Bi24IrTe23Se24 [Cm, #8], (100) surface plane by r2SCAN+rVV10 => surface formation energy 0.35 J m-2
ThNi2Si2 [I4/mmm, #139] by r2SCAN => enthalpy of formation -0.86 eV per atom
ScBe5 [P6/mmm, #191] by r2SCAN => density 2.39 g cm⁻³, energy above the lowest-energy combination of other phases -36 meV atom⁻¹, cohesive energy per atom 4.05 eV per atom, N(EF) 0.24 per eV per atom [experiment: density 2.381 g/cm³ (X-ray density)]
Ba5Zn2(BO3)4F2 [C2/c] by r2SCAN => electron polaron level below the CBM 2.05 eV, electron self-trapping energy 0.25 eV, energy level below the CBM of an electron self-trapped on B 2.05 eV
Cd2ZnSe3 [Imm2, #44] by r2SCANh => calculated minimum vertical gap between the valence and conduction bands 1.75 eV, density 5.49 g cm⁻³, energy above the lowest-energy combination of other phases 9 meV atom⁻¹ [experiment: Cd2ZnSe3 (alloy, P63mc): band gap 1.99 eV (295 K, photoluminescence)]
Na2HgO2 [I4/mmm], neutral O vacancy, O-rich by r2SCAN => E_form 2.38 eV
KCu15Al16Se24S8 [P1, #1] by B3LYP => calculated bandgap 2.63 eV
Cu4Si [I4/m, #87] by r2SCAN => volume per atom 11.6 A^3/atom
Sc2Rh3Sn [P-3m1, #164] by r2SCAN => equilibrium crystal shape (ECS) elongation 1.07, equilibrium morphology flatness 1, fractional area of the dominant set of symmetry-equivalent faces on the Wulff polyhedron 42 %, surface energy weighted by Wulff facet area fractions 1.46 J m-2, formation energy at a particle size of 5 nm -0.778 eV per atom, sphericity of the Wulff shape 0.93
FeB-type thorium monosilicide by r2SCAN+rVV10 => enthalpy of formation -0.73 eV per atom [experiment: formation enthalpy -126 kJ/mol (298 K)]
ZrOSe [P2_13, #198] by r2SCAN => density 6.19 g cm⁻³, energy above the lowest-energy combination of other phases 34 meV atom⁻¹, cohesive energy per atom 6.31 eV per atom
CaCuAs [P6_3/mmc, #194] by r2SCAN => bulk modulus B0 71 GPa